Computed values

Ba2NiAlF9 (space group No. 4) by PBE+U → a 5.644 Å, b-axis lattice constant 7.419 Å, length of lattice vector c 8.989 Å, angle between the a and c axes of the conventional cell 91.10 deg
1T-CrSe2, +0.75% biaxial strain in the (0001) plane by rev-vdW-DF2 → a 3.514 Å, length of lattice vector c 5.595 Å, density ρ 5.828 g/cc, average distance from each atom to its closest neighbor 2.484 Å, shortest Se nearest-neighbour distance 2.484 Å, maximum distance from Se to its first-shell neighbors 2.484 Å [lab value: unstrained CrSe2 (octahedral coordination, P-3m1): a = 3.399, c = 5.915 Å]
NbSnS2Se2 (space group No. 156), -0.8% biaxial strain in the (0001) plane by rev-vdW-DF2 → a 3.569 Å, length of lattice vector c 12.24 Å, density ρ 5.332 g/cc, average distance from each atom to its closest neighbor 2.576 Å, shortest S nearest-neighbour distance 2.510 Å, maximum distance from S to its first-shell neighbors 2.570 Å
fct FePt by DFT (PBEsol) → a 2.684 Å, length of lattice vector c 3.721 Å, density ρ 15.55 g/cc, average distance from each atom to its closest neighbor 2.657 Å [lab value: a = 2.724, c = 3.72 Å (X-ray diffraction); FePt (tetraferroplatinum, tetragonal, P4/mmm): density = 15.16 g/cm³]